First-principles data

PBEsol gives OsCsF6 (R-3m, no. 166) (under +3.6% shear between [1-100] and [11-20]) a largest spin moment on one atom of 1.586 μB, an energy relative to the unstrained cell of 0.551 meV/atom and a shear stress of 0.261 GPa.
r2SCAN predicts that AgCNS (R3m, no. 160) (+1% uniaxial deformation along [1-100]) has a static dielectric constant of 6.3.
mBEEF predicts that AlAg8 (I4/mmm, no. 139) (biaxially strained by -3% in the (110) plane) has a density of states within about 0.2 eV of the Fermi level of 0.266 states/eV per atom.
HSE06 predicts that WN2 (Fd-3m, no. 227) (biaxially strained by +1.2% in the (001) plane) has a computed band gap of 1.29 eV.
r²SCAN+D3(BJ) predicts that Sc4Ti2MgZnN2 (I4/mmm) has a volume of 16.1 Å³/atom.
LDA predicts that InMg3N (Pm-3m, no. 221) (remark: without LO-TO splitting) has a highest zone-center phonon of 451 cm-1.
r2SCAN predicts that ZrCdF6 (Fm-3m, no. 225) (at a pressure of 16 GPa) has a computed band gap of 6.63 eV.
BLYP predicts that antiperovskite SnLa3N has a density of states within about 0.4 eV of the Fermi level of 0.769 states/eV per atom.
MACE-MPA-0 (machine-learned potential) predicts that Pb3La4GeO4 (I4mm, no. 107) has a formation energy of -2.20 eV/atom.
As measured, BN (hexagonal layered, P63/mmc) has a smallest direct gap of 6.36 eV (film, 300 K, photocurrent excitation spectroscopy). r²SCAN+rVV10 predicts that BN (Fmm2, no. 42) has a computed smallest direct gap of 5.131 eV.
r2SCAN gives YPt2Sn (Fm-3m) a density of 12.75 g/cm³, a mean distance to the nearest neighbour of 2.935 Å, a lattice constant a of 6.778 Å and a mean distance from the Pt site to its 14 nearest neighbours of 3.130 Å.
r²SCAN+D3(BJ) predicts that ZrTiSnSe6 (P3m1) has a lattice constant a of 3.728 Å, a lattice constant c of 18.41 Å, a density of 5.483 g/cm³ and a mean distance to the nearest neighbour of 2.651 Å.
PBEsol gives Rb2KAlF6 (P-3m1) (remark: without LO-TO splitting) a highest zone-center phonon of 578 cm-1.
r2SCAN gives Ti3MoGe2 (P4/mmm) a resistivity at 300 K of 61.5 μΩ cm.
PBEsol gives Hg2Mg2Se3Te (R3m, no. 160) (biaxially strained by +1% in the (11-20) plane) a lowest optical phonon at the zone centre (negative if imaginary) of 18.74 cm⁻¹.
HSE06 gives InZnAsSe (R3m, no. 160) a lattice constant a of 4.201 Å, a lattice constant c of 20.41 Å, a density of 5.335 g/cm³, a mean distance to the nearest neighbour of 2.508 Å, a shortest distance from As to its first shell of neighbours of 2.447 Å and a longest distance from As to its first shell of neighbours of 2.584 Å.